Simulation summary

According to hybrid DFT (HSE06), monoclinic SiSn (#8) (at 6 GPa) (remark: doubtful) has a theoretical minimum direct energy gap of 0.428 eV.
According to SCAN+rVV10, tetragonal LaNiGe (#109) has a DOS near E_F (about ±0.2 eV) of 0.712 states/eV per atom.
At the DFT (r2SCAN) level, tetragonal Rb2CaMgAs2 (#115) shows a static relative permittivity of 11.
According to PET-MAD-S 1.6+D3(BJ) (machine-learned potential), triclinic CsGeSe3 (#2) has a lowest Γ-point phonon frequency excluding acoustic modes (imaginary reported as negative) of 38.58 cm-1.
At the OFR2 level, Mn2Pt3 (I4/mmm) (remark: not the ground state) shows a formation energy from the elements of -0.4 eV/atom.
According to DFT (r2SCAN), cubic Ti3Ge (#223) (on the lattice of Ti3Sn) has a net spin moment of 0.9 Bohr magnetons per atom.
According to DFT-PBEsol, orthorhombic Cu3Zn5 (#65) has a theoretical E_g of 0.0 eV.
According to PET-OMAD-S (machine-learned potential), B-Ta2O5 (-0.5% biaxial strain in the (001) plane) has a volume per atom of 12 Å^3/atom. Measurements on unstrained Ta2O5 (Pmmm) find a volume of 12.73 Å³/atom (diffraction).